{"compound": "BeZn3Se4", "space_group": "P-4m2", "method": "GGA-PBEsol", "average volume per atom [Å3/atom]": 21}
{"compound": "Nb5Cr", "space_group": "#65", "method": "r2SCAN meta-GGA", "average volume per atom [Å3/atom]": 17}
{"compound": "LuSc3S4F4", "space_group": "#107", "method": "HISS+SOC", "average volume per atom [Å3/atom]": 14}
{"compound": "SrO", "space_group": "#194", "system": "started as P63/mmc", "experiment": "SrO (Fm-3m): volume 17.01 Å³/atom (diffraction)", "method": "N12", "average volume per atom [Å3/atom]": 20}
{"compound": "GaAl2N3", "space_group": "#44", "system": "+1% biaxial strain in the (001) plane", "method": "r2SCAN meta-GGA", "average volume per atom [Å3/atom]": 11}
{"compound": "rock-salt MgSe", "space_group": "#225", "method": "vdW-DF3-opt1", "average volume per atom [Å3/atom]": 20}
{"compound": "Rb3Cr3Se5S", "space_group": "#8", "method": "r2SCAN meta-GGA", "average volume per atom [Å3/atom]": 24}
{"compound": "Ag2ZrTeO6", "space_group": "R3", "method": "HSE06 hybrid DFT", "average volume per atom [Å3/atom]": 14}
{"compound": "In2Ga2AlN5", "space_group": "#160", "method": "GGA-PBEsol", "average volume per atom [Å3/atom]": 13}
{"compound": "ordered Sn0.5Ge0.25Si0.25", "space_group": "#25", "method": "AM05", "average volume per atom [Å3/atom]": 28}
{"compound": "Sn2Si3Ge3", "space_group": "Cm", "method": "vdW-DF3-opt1", "average volume per atom [Å3/atom]": 24}
{"compound": "SrZrCu2Zn2", "space_group": "#164", "method": "GGA-PBEsol", "average volume per atom [Å3/atom]": 19}